trigonal Al3CuPt (P3m1)
functional: AM05
volume: 15.3 Å³ per atom

orthorhombic AgGdSiO4 (Pnma)
functional: PBE+U
volume: 14.4 Å³ per atom

rhombohedral YAgS2 (R-3m)
functional: r2SCAN
volume: 21.4 Å³ per atom

monoclinic WTaS2Te2 (Cm)
functional: rev-vdW-DF2
volume: 21.9 Å³ per atom

orthorhombic Ni2PtCo3Fe2 (Pmmm)
functional: r2SCAN
volume: 11.6 Å³ per atom

monoclinic Ta3Nb (P2/m)
functional: PBEsol
volume: 17.6 Å³ per atom

trigonal Nb2TaP3 (P-3m1)
functional: PBE
volume: 16.3 Å³ per atom

HfMoO4 (P4/mmm)
functional: MACE-MPA-0 (machine-learned potential)
remark: not the ground state
volume: 10.9 Å³ per atom

CoFe (R-3m)
functional: PET-OMat-S (machine-learned potential)
volume: 11.3 Å³ per atom
observed: CoFe (Pm-3m): volume = 11.66 Å³/atom (diffraction)

tetragonal LaSiGeTaO8 (I-4m2)
functional: SevenNet-0 (machine-learned potential)
volume: 12.6 Å³ per atom

monoclinic sodium azide, under 6 GPa pressure
functional: PBEsol
volume: 11.7 Å³ per atom

rhombohedral BiSbSTe2 (R3m), biaxially strained by +1% in the (0001) plane
functional: PBE+D3(BJ)
volume: 29.7 Å³ per atom